## Ca3OTe2 (P-3m1)
PBEsol results
remark: without LO-TO splitting
maximum zone-center phonon frequency (no LO-TO splitting): 305 1/cm

## Li7Cu (Fmmm)
HSE06 results
E_form: 0.01 eV atom⁻¹

## mercury(I) bromide (I4/mmm)
HLE17 results
harmonic average of the effective mass of holes over crystal directions: 1.469 m_0

## CoSn2Si2 (C2/m)
TM results
theoretical bandgap energy: 0.00 eV

## W2ZrS5Te (Cm)
rev-vdW-DF2 results
theoretical smallest direct gap: 0.281 eV

## Cu3Au-type Ni3In, +3.6% shear strain between [110] and [001]
rVV10 results
net spin moment: 0.18 μB/atom

## Co3Ni2Cu2 (R3m)
PET-OMat-S (machine-learned potential) results
minimum optical phonon frequency ω_min at the Γ point (imaginary modes negative): 57.94 1/cm

## Au2HgGeS4 (I-42m)
vdW-DF results
E_form: -0.23 eV atom⁻¹

## niobium monosulfide (P-6m2), +1.5% biaxial strain in the (0001) plane
PET-OMat-S (machine-learned potential) results
cell volume per atom: 16.2 Å³/atom
measured: unstrained NbS (P-6m2): volume = 15.55 Å³/atom (diffraction)

## AsSeF (P2_1)
rVV10 results
remark: without LO-TO splitting
maximum zone-center phonon frequency (no LO-TO splitting): 487 1/cm

## TiFe2Ga (P4/mmm)
PBEsol results
cell volume per atom: 11.9 Å³/atom
measured: TiFe2Ga (Fm-3m): volume = 12.54 Å³/atom (diffraction)

## Ni3O (P6_322)
r²SCAN results
net spin moment: 0.72 μB/atom

## Fe3Ni2 (P-3m1)
PBEsol results
E_form: 0.35 eV atom⁻¹

## PtS2Cl6 (P-1), at 1 GPa
TASK results
remark: doubtful
harmonic average of the effective mass of holes over crystal directions: 2.413 m_0

## PrTiGe (P4/nmm)
r2SCAN+SOC results
theoretical bandgap energy: 0.00 eV

## LiYbTe2 (Imma)
HSE06 results
remark: 4f levels left out
theoretical bandgap energy: 1.04 eV

## SrCuTeF (P4/nmm)
PBEsol results
minimum optical phonon frequency ω_min at the Γ point (imaginary modes negative): 14.87 1/cm
average high-frequency dielectric constant: 6.984
mean long-wavelength refractive index: 2.643

## Ir2CoPdSi2 (P3m1)
r²SCAN results
theoretical bandgap energy: 0.00 eV

## Ca2ZnS3 (P-3m1)
PBEsol results
cell volume per atom: 20.0 Å³/atom

## Sr2Pd3CuBi4 (P-4m2), -0.8% uniaxial strain along [100]
HSE06 results
cell volume per atom: 25.3 Å³/atom

## Ti5MoRh4 (P4/mmm)
PBEsol results
remark: without LO-TO splitting
maximum zone-center phonon frequency (no LO-TO splitting): 310 1/cm

## CuAg2N (C2/m)
MACE-MPA-0 (machine-learned potential) results
minimum optical phonon frequency ω_min at the Γ point (imaginary modes negative): 62.55 1/cm

## Li2TlAsS4 (I-42m), +0.5% biaxial strain in the (100) plane
PBEsol results
theoretical bandgap energy: 1.23 eV

## ZrSn2PtSe8 (P2/m), at 4 GPa
HSE06+D3 results
cell volume per atom: 22.9 Å³/atom

## MgZn5Se4Te2 (P31m)
SevenNet-l3i5 (machine-learned potential) results
cell volume per atom: 26.3 Å³/atom

## AlNbCN (C2/m)
r²SCAN results
cell volume per atom: 10.1 Å³/atom

## ZnHg4Se2Te3 (C2/m)
PBEsol results
average DOS within approximately ±0.2 eV of the Fermi level: 0.479 states/eV per atom

## Co2PtNi8 (C2/m)
PBEsol results
cell volume per atom: 10.9 Å³/atom

## D019 Fe3Ga, +3% biaxial strain in the (0001) plane, other dimensions held
PBEsol results
net spin moment: 1.65 μB/atom

## Hf3ZrIn2C2 (P-6m2)
PET-OMat-S (machine-learned potential) results
K0: 121 GPa

## Zr3Sb (I-4)
BEEF-vdW results
cell volume per atom: 23.3 Å³/atom

## Co4Au5 (I4/mmm)
r²SCAN results
average DOS within approximately ±0.2 eV of the Fermi level: 0.645 states/eV per atom
largest on-site spin moment: 2.013 μB